First-principles data

crystal & symmetry & system & functional & remark & result & experimental value \\
\hline
Ge5 Si3 & P3m1, No. 156 & +3% biaxial strain in the (0001) plane & DFT (LDA) & - & calculated energy gap 0.0 eV & - \\
BaSrRu2O6 & Imm2 & - & DFT-PBEsol & - & a-axis length 5.573 Å; length of lattice vector b 7.883 Å; unit-cell edge length c 5.614 Å; D_calc 7.043 g/cm^3; mean NN distance 2.102 Å; shortest O nearest-neighbour distance 1.981 Å & - \\
C1 Hf1 & P63/mmc, No. 194 & - & PET-MAD-S 1.6 (machine-learned potential) & - & V/N 13 Å^3/atom & - \\
Ba1 Na1 Si4 & P2/m, No. 10 & - & DFT (LDA) & - & density of electronic states g(E) within roughly 0.2 eV on either side of the Fermi level 0.349 states/eV per atom & - \\
Cu1 Ga1 S1 Te1 & Amm2, No. 38 & - & PET-MAD-S 1.6 (machine-learned potential) & - & K_0 61 GPa & - \\
Mo1 O9 S2 & Cmmm, No. 65 & - & DFT-PBE & - & V/N 12 Å^3/atom & - \\
Al1 Co2 Ti1 & P4/mmm, No. 123 & +3% biaxial strain in the (110) plane & DFT (r2SCAN) & - & magnetic moment per atom 0.3 μB per atom & unstrained Al1 Co2 Ti1 (Fm-3m): saturation moment per atom 0.177 μB (at 4.2 or 5 K) \\
Cl3 Li2 N3 Na1 Sc3 & Cm, No. 8 & -1.2% biaxial strain in the (010) plane & DFT-PBEsol & - & first-shell Li bond distance (max.) 2.267 Å; ε_⊥ (normal to the (010) plane) 0.544 % & - \\
Ga1 In1 Sb2 & P3m1, No. 156 & +1% uniaxial strain along [11-20] & PBE+D3 & without LO-TO splitting & ω_max(Γ) 220 cm^-1 & - \\
Hf1 O8 Zr3 & C222, No. 21 & +3% biaxial strain in the (100) plane, other dimensions held & DFT (LDA) & - & electron effective mass m* 0.65 m0 & - \\
SrCaZr2O6 & Imm2 & - & rigid-ion Morse (force field) & - & V/N 14 Å^3/atom & - \\
NbSe2 & - & sheet, +0.5% biaxial strain in its plane & PET-OMat-S (machine-learned potential) & - & minimum optical phonon frequency ω_min at the Γ point (imaginary modes negative) 122.6 cm^-1 & - \\
Ru1 W1 & P4/mmm, No. 123 & - & DFT-PBE & - & density of electronic states g(E) within roughly 0.2 eV on either side of the Fermi level 0.987 states/eV per atom; average Fermi velocity 5.976 10⁵ m/s & - \\
As1 Mg2 P1 Zn1 & P3m1, No. 156 & - & mBJ & - & electron effective mass m* 0.26 m0 & - \\
B2 Hf1 Ti1 & Pmn21, No. 31 & - & DFT-PBEsol & - & density of electronic states g(E) within roughly 0.2 eV on either side of the Fermi level 0.508 states/eV per atom & - \\
tetragonal KNbO3 & - & +1.5% biaxial strain in the (001) plane & DFT (LDA) & - & a-axis length 4.006 Å; unit-cell edge length c 3.951 Å; D_calc 4.713 g/cm^3; mean NN distance 2.122 Å; shortest Nb nearest-neighbour distance 1.907 Å; first-shell Nb bond distance (max.) 2.043 Å & unstrained KNbO3 (rhombic, Amm2): density 4.64 g/cm³; unstrained KNbO3 (tetragonal, P4mm): a = 3.997, c = 4.063 Å \\
Ag1 H2 Zn1 & P4/mmm, No. 123 & - & PET-OMAD-S (machine-learned potential) & - & V/N 11 Å^3/atom & - \\
HfSi3C4 & P3m1 & - & DFT-PBE & - & D_calc 5.459 g/cm^3; mean NN distance 1.932 Å; a-axis length 3.193 Å; unit-cell edge length c 10.71 Å; average of the 4 shortest interatomic distances from the Hf site 2.119 Å & - \\
Al1 Pt1 Ta6 & P-4m2, No. 115 & - & DFT-PBEsol & - & V/N 17 Å^3/atom & - \\
Bi1 I3 & P-31m, No. 162 & - & hybrid DFT (HSE06) & - & calculated minimum direct band gap 2.843 eV & Bi1 I3 (R-3): smallest direct gap 1.96 eV (single crystal, spectroscopic ellipsometry) \\
rock-salt GeS & - & - & DFT-PBE & - & polycrystalline P-wave velocity 5.479 km/s; polycrystalline transverse sound velocity 3.384 km/s; elastic-constant Debye temperature T_D 408.2 K & - \\
C1 Ir1 Mn3 & P-4m2, No. 115 & - & DFT-PBE & - & density of electronic states g(E) within roughly 0.4 eV on either side of the Fermi level 0.758 states/eV per atom; largest atomic spin magnetic moment 2.286 Bohr magnetons & - \\
Hf1 S3 Se1 Zr1 & P3m1, No. 156 & - & PBE+D3(BJ) & - & K_0 39 GPa & - \\
ScAlN2 & P3m1 & at 15 GPa & DFT-PBEsol & - & minimum optical phonon frequency ω_min at the Γ point (imaginary modes negative) 166.0 cm^-1; mean high-frequency relative permittivity 6.197; directionally averaged long-wavelength refractive index 2.489 & - \\
In2 Se1 Te1 & Cm, No. 8 & - & HSE06@PBE & - & calculated minimum direct band gap 0.693 eV & - \\
Al3GaSb2As2 & Fmm2 & -0.8% biaxial strain in the (001) plane & LAK & - & electron effective mass m* 0.18 m0 & - \\
Hf2 O8 Si1 Zr1 & Cm, No. 8 & - & DFT-PBE & - & average of the 8 shortest interatomic distances from the Si site 2.329 Å & - \\
Al4 La1 Ti1 & P6/mmm, No. 191 & +3% uniaxial strain along [11-20] & DFT-PBEsol & - & unit-cell edge length c 6.816 Å; D_calc 4.092 g/cm^3; mean NN distance 2.738 Å; shortest Al nearest-neighbour distance 2.573 Å; first-shell Al bond distance (max.) 3.288 Å; mean lateral strain ε_lat -0.759 % & - \\
TiNbGeSi3 & C2 & +0.5% uniaxial strain along [100] & DFT (r2SCAN) & doubtful: it includes the strain energy of another functional's geometry & strain energy E_s -0.561 meV atom⁻¹ & - \\
Al1 Ga1 N1 P1 & P3m1, No. 156 & - & DFT (r2SCAN) & - & minimum optical phonon frequency ω_min at the Γ point (imaginary modes negative) 79.49 cm^-1 & - \\
Ca1 O2 Zn1 & R-3m, No. 166 & R3m order with 50% unlike pairs & DFT (LDA) & doubtful: it includes the strain energy of another functional's geometry & configurational energy relative to the ordered R-3m structure containing 25% unlike pairs -13.05 meV atom⁻¹ & - \\
F3 Ti1 & - & atomically thin sheet, -2% biaxial strain in its plane & HSEsol & doubtful: this k-mesh is coarse for a metal & conduction band minimum below the vacuum level 3.9 eV & - \\